Calculated properties

compound	theory	Poisson's ratio from the Hill-averaged bulk and shear moduli	vL (polycrystal) [km/s]	shear sound speed (polycrystalline) [km/s]	Debye temperature from elastic wave velocities [K]	measured
C15 Ni2Y	r²SCAN	0.329	5.056	2.550	344.6	Ni2Y (F-43m): Debye temperature 295 K (polycrystal, calorimetric, Cp/T against T² below 4 K)